{"compound": "Lu₃NbOs₄", "space_group": "P4/mmm", "method": "r2SCAN+rVV10", "density [g/cm³]": 16.35, "energy above competing phases [meV/atom]": 81, "cohesive energy [eV/atom]": 7.17, "states at Fermi level [per eV per atom]": 0.48}
{"compound": "layered alpha-lithium metaaluminate", "system": "temperature: 300, grain: 20", "method": "Boltzmann equation in PET-MAD, on a structure that the potential relaxed and DFT didn't", "share of the lattice thermal conductivity that is tunnelling between modes at 300 K by the Boltzmann equation in a learned potential [%]": 1.82, "share of the heat-carrying phonons' scattering that is by four-phonon collisions at 300 K by the Boltzmann equation in a learned potential [%]": 14.4, "free path beyond which half of the heat is carried at 300 K by the Boltzmann equation in a learned potential [nm]": 14.6, "lattice thermal conductivity along a at 300 K by the Boltzmann equation in a learned potential [W/(m K)]": 29.97, "lattice thermal conductivity along b at 300 K by the Boltzmann equation in a learned potential [W/(m K)]": 29.97, "lattice thermal conductivity along c at 300 K by the Boltzmann equation in a learned potential [W/(m K)]": 10.49, "expt.": "LiAlO2 (P41212): thermal conductivity 13.5 W/(m K) (300 K, experimental value quoted from Ortiz et al.)"}
{"compound": "Zr₇N₆H₂", "space_group": "R3̄m", "method": "linear response in r2SCAN", "electron-phonon coupling λ": 0.32}
{"compound": "TlLaSe2", "space_group": "R-3m", "system": "start: r²SCAN", "method": "G₀W₀@r2SCAN", "least direct gap by G0W0 from r2SCAN [eV]": 2.95, "excess of the least direct gap over the band gap by G0W0 from r2SCAN [eV]": 0.53}
{"compound": "BiIn₇Sb₂Te₆", "space_group": "C2", "system": "wavelength: 850, thickness: 800, diameter: 10, bias: 2.8, gap: HSE06, bands: hse06", "method": "a photodiode's simulation (drift-diffusion, with HSE06's gap and carriers and r2SCAN's spectrum)", "quantum efficiency at 850 nm [%]": 99, "saturation current density [A/cm²]": 18037.8}
{"compound": "Dy₆BiO₁₂", "space_group": "R3̄", "method": "r2SCAN with the gap of HSE06, with independent particles", "film's extinction coefficient k at 193 nm": 0.07, "film's refractive index n at 193 nm": 2.13}
{"compound": "Mg₄CuAg₃Sb₄(001) slab", "space_group": "I4̄c2", "method": "r2SCAN+rVV10", "ionization energy [eV]": 4.44}
{"compound": "silicon dioxide", "space_group": "P4̄", "method": "DFT (PBEsol)", "net magnetic moment [μB/atom]": 0.00}